Simulation summary

1. AgAsP2S6 in P-31c: HSE calculated smallest direct gap 2.37 eV
2. fluorite EuF2: r²SCAN (remark: the magnetic order is undecided) maximum local magnetic moment 6.78 μB, Js 1.67 T, magnetic energy difference ΔE = E_other − EFM (lowest-energy other order) 1.3 meV per magnetic atom
3. cesium zinc arsenide (CsZn4As3) in P4/mmm: r²SCAN density 5.52 g/cm³, formation energy with respect to competing phases -49 meV per atom, cohesive energy of the solid 2.30 eV per atom
4. antiperovskite Sm3InN: the free ion's multiplets effective paramagnetic moment μ_eff of the isolated f-electron ion at 300 K 1.6 μB
5. Fe4CuAl8 intermetallic in I4/mmm: r²SCAN net magnetization 0.00 μB/atom
6. BaNbO2N in P4mm: r2SCAN+rVV10 modulus of elasticity in shear 77 GPa, Young's modulus E 192 GPa
7. Mg2B2O5 in P21/c: PBE0 calculated band gap 7.97 eV
8. strontium scandium tantalum oxide (Sr2ScTaO6) in I4/m: GGA-PBE heat of formation -3.19 eV per atom
9. K3LaTe6 in R-3c: r2SCAN+rVV10 density 4.34 g/cm³, cohesive energy of the solid 3.21 eV per atom
10. V6WOs intermetallic in P4/mmm: r²SCAN modulus of elasticity in shear 65.5 GPa, Young's modulus E 180 GPa
11. lithium rhenium oxide (Li2ReO3) in P4/mmm, transition: Néel: PBE linear response Weiss constant θ from linear-response Jij -709 K, linear-response magnon bandwidth W 393 meV, magnon velocity from linear response 133.4 km s⁻¹
12. Ce(CO3)F in P-62m: r²SCAN density 4.98 g/cm³, formation energy with respect to competing phases 23 meV per atom, cohesive energy of the solid 6.37 eV per atom [experiment: Ce(CO3)F (bastnaesite, P-62c): density 5.12 g/cm³ (natural mineral, Ce partly replaced by other rare earths)]
13. osmium silicide (Os2Si3) in P-4c2: r²SCAN net magnetization 0.00 μB/atom
14. AgNO3 in P2_1/m: Slack's formula on r2SCAN's elastic constants lattice thermal conductivity estimated with the Slack equation at 300 K 0.1 W/m·K
15. Zn3(SO4)2(TeO3) in P1: r²SCAN density 3.70 g/cm³, formation energy with respect to competing phases 43 meV per atom, cohesive energy of the solid 4.03 eV per atom
16. SrGaSiH in P3m1: r2SCANh volume per atom 18.7 A^3/atom [experiment: volume 19.00 Å³/atom (diffraction)]